Calculated properties

At the DFT (PBEsol) level, SrLaFeSnO6 (Pc) (remark: not the ground state) shows a largest on-site spin moment of 3.879 μB. According to r2SCAN meta-GGA, the (100) surface of Zn2VO4 (C2/m) (5.1 Å film) has a largest on-site spin moment of 0.889 μB. According to WC, BaMnP2Se8 (P-3) has a largest on-site spin moment of 3.103 μB. According to DFT (PBEsol), RbCaVCl6 (P312) has a largest on-site spin moment of 1.696 μB. At the PBEsol+SOC level, MnPd2O6 (P-31m) shows a largest on-site spin moment of 2.710 μB and a largest orbital moment magnitude on any atom of 0.020 μB. At the r2SCAN meta-GGA level, CaInVF6 (P312) shows a largest on-site spin moment of 1.853 μB. At the TASK level, a Se substitutional on Cl (site 2 of 2) in rubidium chloride (R3m) (1 in every 14 substituted) (remark: doubtful: differences from other cells or methods may come from unequal k-meshes, smearings or other settings) shows a largest on-site spin moment of 0.545 μB. According to AM05+U, Li2VGeO5 (P4/nmm) has a largest on-site spin moment of 1.033 μB. At the HSE06 hybrid DFT level, the (001) surface of Co4InO8 (F-43m) (12.2 Å slab) (remark: doubtful: differences from other cells or methods may come from unequal k-meshes, smearings or other settings) shows a largest on-site spin moment of 1.421 μB. According to r2SCAN+D3(BJ), praseodymium oxide iodide (Cmme) has a largest on-site spin moment of 1.913 μB. According to DFT (PBEsol), the (010) surface of NdO2 (C2/m) (4.0 Å film) has a largest on-site spin moment of 2.814 μB. At the r2SCAN+rVV10 level, the (110) surface of Co2ZnAl3 (P4/mmm) (4.0 Å slab) shows a largest on-site spin moment of 1.322 μB. According to r2SCAN meta-GGA, La3CoGaS7 (P63) has a largest on-site spin moment of 2.471 μB. According to DFT (PBEsol), a neutral vacant Ag site in Rb2AgCoCl6 (Fm-3m) (40-atom simulation cell) has a largest on-site spin moment of 0.256 μB. According to HISS, a neutral Ni vacancy in Pt4Ni (I4/m) (30-atom cell) has a largest on-site spin moment of 1.497 μB. At the mBJ level, cadmium thiochromite thiospinel shows a largest on-site spin moment of 2.843 μB. In the lab, CdCr2S4 (Fd-3m) shows an ordered moment of 3 μB (normal cubic spinel, single crystal, for Cr, 2 K, SQUID magnetometry). According to DFT (PBEsol), the (110) surface of BaMnAs2O8 (C2/m) (8.9 Å slab) (remark: not the ground state) has a largest on-site spin moment of 2.127 μB. According to HISS, infinite-layer LaNiO2 has a largest on-site spin moment of 1.002 μB. According to optB88-vdW, FeMoO4Cl (P4/nmm) (remark: not the ground state) has a largest on-site spin moment of 3.864 μB. At the r2SCAN meta-GGA level, GdY3Cu2O8 (Amm2) shows a largest on-site spin moment of 6.909 μB. According to HSE06 hybrid DFT, RaIrPtO6 (P312) has a largest on-site spin moment of 1.455 μB. According to r2SCAN meta-GGA, a neutral vacant Ba site (site 1 of 2) in BaWN3 (P1) (30-atom simulation cell) (remark: doubtful) has a largest on-site spin moment of 0.222 μB. According to LDA+U, Ba2CrO3F (P4/nmm) has a largest on-site spin moment of 2.841 μB. According to r2SCAN+rVV10, a Cr substitutional on vanadium in vanadyl molybdate (P4/n) (1 in every 4 substituted) (remark: doubtful: the run may have ended in a false, metastable or unconverged electronic or spin state) has a largest on-site spin moment of 1.634 μB.